| Crystal | Space group | Case | Theory | Remark | Result | experiment |
|---|---|---|---|---|---|---|
| Fe3Ni2 | I4/mmm | (103) surface | r²SCAN | - | surface energy γ 2.50 J m-2 | - |
| LiSi2N3 | No. 36 | - | r2SCAN's bands fitted to HSE06's (with spin-orbit coupling) | - | HSE06+SOC band gap of the bands used 6.51 eV | - |
| Gd3Cu3Sb4 | No. 220 | - | r²SCAN | - | bulk modulus B_0 80 GPa | - |
| Co2ZnGe | No. 225 | - | r²SCAN | - | E_f -0.03 eV atom⁻¹ | - |
| tetragonal rutile SnO2 | - | - | r2SCAN, averaged at 300 K, over all directions | - | direction-averaged hole mass 1.59 m₀ | - |
| CsDyBeTe3 | No. 63 | - | HSE06 | 4f levels left out | theoretical minimum direct band gap 2.07 eV; theoretical fundamental gap including spin–orbit effects 1.75 eV | - |
| Ag2SnSeS2 | No. 36 | - | r2SCAN+rVV10 | - | theoretical minimum direct band gap 0.43 eV | - |
| PbCr2TeO8 | No. 65 | - | Boltzmann equation in r2SCAN+U | - | relative contribution of phonon coherences to the lattice thermal conductivity at 300 K (BTE, r2SCAN+U) 1.00 %; mean relative phonon linewidth at 300 K (BTE, r2SCAN+U) 0.90 % | - |
| Nd3InS6 | No. 58 | - | HSE06 | 4f levels left out | theoretical minimum direct band gap 1.70 eV | - |
| Ni2ZnSi2 | No. 164 | - | r²SCAN | - | mean atomic volume 12.5 Å^3/atom | - |
| TaMo8 | No. 139 | - | r²SCAN | - | magnetic moment 0.00 Bohr magnetons per atom | - |
| 1T-VCl2 | No. 164 | - | r2SCAN+rVV10 | - | mean atomic volume 21.1 Å^3/atom | - |
| SrGe2O5 | No. 55 | - | HSE06 | - | κ_lat (a axis, 300 K, HSE06 BTE) 7.56 W/(m K); BTE-calculated LTC along the b axis at 300 K using HSE06 11.64 W/(m K); BTE-predicted c-direction phonon thermal conductivity κ_ph at 300 K in HSE06 8.55 W/(m K); Λ_50 at 300 K (phonon BTE, HSE06) 74.3 nm; HSE06-BTE average κ_lat at 300 K with no isotope scattering 9.40 W/(m K); 4ph share of the total scattering rate of heat-carrying phonons at 300 K (HSE06 phonon BTE) 2.8 % | - |
| Sr2CaSi2N2 | No. 11 | - | r²SCAN | - | ρ(300 K) 32.4 μΩ·cm | - |
| LiCa3Si2N5 | No. 15 | - | r²SCAN | - | mean atomic volume 12.3 Å^3/atom | - |
| Na2ZnSiO4 | No. 7 | - | r²SCAN | - | mean atomic volume 12.5 Å^3/atom | volume 12.51 Å³/atom (diffraction) |